First-principles data

When tetragonal SrPbTi2O6 in P4mm is calculated with PBE, the static dielectric constant ε0 is 106.5. When SrPbTi2O6 (alloy, P4mm) is measured, the static permittivity is 813 (298 K, dielectric measurement at 100 Hz).
We ran PBEsol on anti-Ruddlesden-Popper Sr4Sb2O and found that its cell volume per atom is 29.8 Å³ per atom.
When trigonal ordered AlTe0.5Se0.25S0.25 in P3m1 (-2% [1-100] uniaxial strain) is calculated with PBE+D3(BJ), the average lateral strain is 0.464 %.
When hexagonal MgCo6Ge6 in P6/mmm (+2.4% [11-20] uniaxial strain) is calculated with r²SCAN, the average lateral strain is -0.482 %.
When hexagonal K3Cl2Br in P-6m2 (P-6m2 ordering, 25% unlike pairs) is calculated with PBE, the cell volume per atom is 33.8 Å³ per atom.
We ran GFN1-xTB (tight binding) on monoclinic PbSi5N8 in Pm (remark: without LO-TO splitting) and found that its top zone-centre optical mode is 968 cm⁻¹.
We ran PBE0@PBE on trigonal Cd2MgSeTe2 in P3m1 ((0001)-plane biaxial strain: +2%) and found that its computed minimum direct band gap is 1.854 eV.
When monoclinic SrC2N2Se2 in C2/c (-1.2% [001] uniaxial strain) is calculated with PET-MAD-S 1.6 (machine-learned potential), the cell volume per atom is 20.6 Å³ per atom.
When trigonal VWSe2S2 in P3m1 is calculated with r²SCAN (remark: doubtful: it includes the strain energy of another functional's geometry), the enthalpy of formation is -0.66 eV/atom.
We ran PBE+D3(BJ) on monoclinic MoReTe4 in Cm (-0.5% [010] uniaxial strain) and found that its computed bandgap energy is 0.00 eV.
When SnPbSi4Ge6 in Pm (-4.5% biaxial strain in the (010) plane) is calculated with optB88-vdW, the cell volume per atom is 23.9 Å³ per atom.
When double perovskite Cs2CuBiCl6 (4 GPa) is calculated with SevenNet-l3i5 (machine-learned potential), the lowest zone-center optical phonon frequency (negative if imaginary) is 36.78 cm⁻¹.
When hexagonal WC2 in P6_422 is calculated with PBE, the calculated density is 12.88 g cm⁻³, the average nearest-neighbor distance is 2.162 Å, the lattice parameter a is 4.114 Å, the c is 5.484 Å and the average nearest-neighbor distance at the 10-coordinate C site is 2.294 Å.
We ran LDA on Ca4Bi2O in I4/mmm and found that its elastic stiffness c33 is 95.73 GPa, its elastic stiffness c44 is 28.27 GPa, its νH is 0.224, its polycrystalline P-wave velocity is 4.208 km s⁻¹, its transverse acoustic velocity vT in polycrystalline form is 2.510 km s⁻¹ and its Debye temperature from elastic constants is 283.4 K.
When rhombohedral Ga2S3 (digallium trisulfide) in R-3c is calculated with PBEsol, the computed bandgap energy is 0.50 eV. Measurements on Ga2S3 (α) find a band gap of 3.42 eV (77 K, transmission and reflectivity).
When cubic La2ZnTiO6 (lanthanum zinc titanate) in Fm-3m is calculated with r²SCAN (remark: doubtful), the hole effective mass (harmonic mean over directions) is 0.771 m_e.
When rutile-type tungsten(IV) oxide is calculated with PET-MAD-S 1.6 (machine-learned potential), the cell volume per atom is 11.0 Å³ per atom. Experiment gives WO2 (P21/c) a volume of 11.09 Å³/atom (diffraction).
When Cr2MoO9 in P4/mmm is calculated with PET-MAD-S 1.6 (machine-learned potential), the cell volume per atom is 12.3 Å³ per atom.
We ran PBEsol on rhombohedral germanium(II) selenide in R3m and found that its cell volume per atom is 21.9 Å³ per atom. As measured, GeSe (Pnma) has a volume of 22.57 Å³/atom (diffraction).
We ran PBEsol on cubic ordered Cd0.75Zn0.25S in P-43m and found that its bulk elastic modulus is 66 GPa.
When rhombohedral ordered Si0.1Ge0.9 in R3m is calculated with GFN1-xTB (tight binding), the elastic stiffness c44 is 31.33 GPa, the νH is 0.290, the empirical-model Hv is 5.149 GPa, the polycrystalline P-wave velocity is 4.957 km s⁻¹, the transverse acoustic velocity vT in polycrystalline form is 2.695 km s⁻¹ and the Debye temperature from elastic constants is 309.8 K.
When tetragonal ordered In0.25Ga0.25Al0.5P in P-42m is calculated with r²SCAN, the computed bandgap energy is 1.81 eV.
We ran PET-OMat-S (machine-learned potential) on trigonal GeSi3C3Sn in P3m1 and found that its cell volume per atom is 14.2 Å³ per atom.
We ran PBE+SOC on a two-dimensional (2D) nanosheet of InS (indium(II) sulfide) (+1.5% in-plane uniaxial strain perpendicular to the shortest lattice vector, other dimensions fixed) and found that its ionization potential is 6.19 eV.